First-principles data

wurtzite-derived Zn3MoN4 by r²SCAN (remark: without LO-TO splitting) → top zone-centre optical mode 848 1/cm
Mg1 Pb2 S1 Se2 [Cmc2_1] by HSE → calculated minimum direct band gap 1.879 eV
Al5 Ru1 [P-3m1] by r²SCAN → calculated bandgap 0.00 eV
Al1 Ca1 Mg1 Zn2 [I-4m2] by GGA-PBEsol (remark: doubtful: two programs disagree under PBEsol) → average volume per atom 20.2 Å³ per atom
Zr2GaC [C2/m] by GGA-PBEsol → average volume per atom 16.5 Å³ per atom
Co1 In1 Ni1 Sc1 [F-43m], in the unit cell of ScIrCoIn by r²SCAN (remark: without LO-TO splitting) → top zone-centre optical mode 243 1/cm
SnGeSi [C2/m], -2.4% biaxial strain in the (100) plane, other dimensions held by PET-OMAD-S (machine-learned potential) → lowest ω_opt(Γ) (< 0 if imaginary) 46.39 1/cm
Ge2 Hf1 O8 Pb1 [Cmmm] by PET-OMAD-S (machine-learned potential) → Hill-averaged shear modulus GH 86.65 GPa, modulus of elasticity (Hill average) 227.1 GPa, Poisson's ratio from the Hill-averaged bulk and shear moduli 0.310, longitudinal wave velocity of the polycrystalline aggregate 6.251 km s⁻¹, polycrystalline transverse sound velocity 3.279 km s⁻¹, Debye temperature (elastic) 486.3 K
Y2O3 [C2/m] by HISS → average volume per atom 13.4 Å³ per atom; vs expt.: Y2O3 (Ia-3): volume = 14.87 Å³/atom (diffraction)
Pd2 Sc3 Zn1 [P4/mmm] by GGA-PBEsol → average volume per atom 17.6 Å³ per atom
Br6 Ca1 In2 Pb1 [R3], uniaxial strain ∥ [0001]: -3% by r²SCAN → E_strained − E_unstrained 0.955 meV/atom, longitudinal stress in uniaxial tension (+) or compression (−) -0.278 GPa
As4 Be1 Cd1 Ge2 [I-42m] by r2SCAN0+SOC → average volume per atom 21.9 Å³ per atom